Calculated properties

- InGaPAs (Pmm2): PET-OMAD-S+D3(BJ) (machine-learned potential) G_VRH 31.88 GPa, isotropic Young's modulus in the Voigt–Reuss–Hill (VRH) scheme 82.92 GPa, VRH Poisson's ratio 0.301, v_L (polycrystal) 4.647 km/s, isotropic aggregate V_S 2.481 km/s, elastic-constant Debye temperature T_D 289.0 K
- tetragonal Si2GeC (P-4m2): PET-OMAD-S (machine-learned potential) G_VRH 63.95 GPa, isotropic Young's modulus in the Voigt–Reuss–Hill (VRH) scheme 163.5 GPa, VRH Poisson's ratio 0.278, v_L (polycrystal) 7.304 km/s, isotropic aggregate V_S 4.048 km/s, elastic-constant Debye temperature T_D 544.6 K
- ZnTlGaO4 (R3m): SevenNet-0+D3(BJ) (machine-learned potential) G_VRH 40.36 GPa, isotropic Young's modulus in the Voigt–Reuss–Hill (VRH) scheme 111.5 GPa, C11 212.9 GPa, C12 140.2 GPa, C13 124.4 GPa, C33 205.8 GPa
- monoclinic CdSb4 (P2_1/c): PET-MAD-S 1.6 (machine-learned potential) G_VRH 11.73 GPa, isotropic Young's modulus in the Voigt–Reuss–Hill (VRH) scheme 31.39 GPa, VRH Poisson's ratio 0.338, v_L (polycrystal) 2.803 km/s, isotropic aggregate V_S 1.388 km/s, elastic-constant Debye temperature T_D 145.1 K
- K5Sr2P3 (I4/mmm): MACE-MPA-0+D3(BJ) (machine-learned potential) G_VRH 15.03 GPa, isotropic Young's modulus in the Voigt–Reuss–Hill (VRH) scheme 37.55 GPa, C11 45.31 GPa, C12 17.84 GPa, C13 14.51 GPa, C33 40.82 GPa
- InGaB6N4P4 (Cm): PET-OMAD-S (machine-learned potential) G_VRH 75.78 GPa, isotropic Young's modulus in the Voigt–Reuss–Hill (VRH) scheme 191.7 GPa, maximum phonon frequency at Γ (simulation cell) 1299 cm⁻¹
- rhombohedral CoMg4O5 (R-3m): MACE-MPA-0 (machine-learned potential) G_VRH 101.4 GPa, isotropic Young's modulus in the Voigt–Reuss–Hill (VRH) scheme 250.4 GPa, C11 307.1 GPa, C12 92.76 GPa, C13 74.69 GPa, C33 318.9 GPa
- In2TeSe (Pmn21): MACE-MPA-0 (machine-learned potential) G_VRH 9.76 GPa, isotropic Young's modulus in the Voigt–Reuss–Hill (VRH) scheme 24.94 GPa, maximum phonon frequency at Γ (simulation cell) 194.4 cm⁻¹, E_mix (ref. InSe and InTe, both Pnnm) 11.01 meV per atom, VRH Poisson's ratio 0.277, v_L (polycrystal) 2.356 km/s
- orthorhombic Ge3Si7 (Imm2): PET-OMat-S (machine-learned potential) G_VRH 56.62 GPa, isotropic Young's modulus in the Voigt–Reuss–Hill (VRH) scheme 136.5 GPa
- cubic barium zirconate (Pm-3m): WC G_VRH 100.8 GPa, isotropic Young's modulus in the Voigt–Reuss–Hill (VRH) scheme 250.0 GPa, C11 322.9 GPa, C12 79.02 GPa, C44 88.72 GPa, VRH Poisson's ratio 0.240 [experimental value: shear modulus = 97.2 GPa (polycrystal, 96% dense, 298 K), Young's modulus = 243 GPa, Poisson's ratio = 0.237 (polycrystal, 96% dense, 298 K)]
- cubic Co4MoNb (F-43m): MACE-MPA-0 (machine-learned potential) G_VRH 68.35 GPa, isotropic Young's modulus in the Voigt–Reuss–Hill (VRH) scheme 185.1 GPa, C11 300.9 GPa, C12 167.3 GPa, C44 69.39 GPa, VRH Poisson's ratio 0.354
- tetragonal TiW2Ta2C5 (I4/mmm): PET-MAD-S 1.6 (machine-learned potential) G_VRH 167.1 GPa, isotropic Young's modulus in the Voigt–Reuss–Hill (VRH) scheme 421.3 GPa, C11 503.0 GPa, C12 279.4 GPa, C13 114.6 GPa, C33 616.8 GPa
- monoclinic In3Ga2ScN6 (C2/m): PET-OMAD-S+D3(BJ) (machine-learned potential) G_VRH 103.5 GPa, isotropic Young's modulus in the Voigt–Reuss–Hill (VRH) scheme 266.3 GPa, maximum phonon frequency at Γ (simulation cell) 598.0 cm⁻¹, E_mix (ref. ScInN2 and GaInN2, both R-3m) 13.79 meV per atom, VRH Poisson's ratio 0.286, v_L (polycrystal) 6.717 km/s
- tetragonal YOI (yttrium oxyiodide) (P4/nmm): MACE-MPA-0+D3(BJ) (machine-learned potential) G_VRH 18.97 GPa, isotropic Young's modulus in the Voigt–Reuss–Hill (VRH) scheme 47.16 GPa, C11 123.6 GPa, C12 18.81 GPa, C13 11.11 GPa, C33 24.14 GPa
- PtAu (P4/mmm): optB88-vdW G_VRH 32.78 GPa, isotropic Young's modulus in the Voigt–Reuss–Hill (VRH) scheme 93.01 GPa, ΔH_mix from the Fm-3m end members Pt and Au 73.71 meV per atom, VRH Poisson's ratio 0.419, v_L (polycrystal) 3.485 km/s, isotropic aggregate V_S 1.303 km/s
- orthorhombic Ga2PAs (Pmn2_1): PET-OMAD-S (machine-learned potential) G_VRH 40.49 GPa, isotropic Young's modulus in the Voigt–Reuss–Hill (VRH) scheme 101.8 GPa, VRH Poisson's ratio 0.257, estimated Vickers hardness (empirical correlation) 6.114 GPa, v_L (polycrystal) 5.093 km/s, isotropic aggregate V_S 2.913 km/s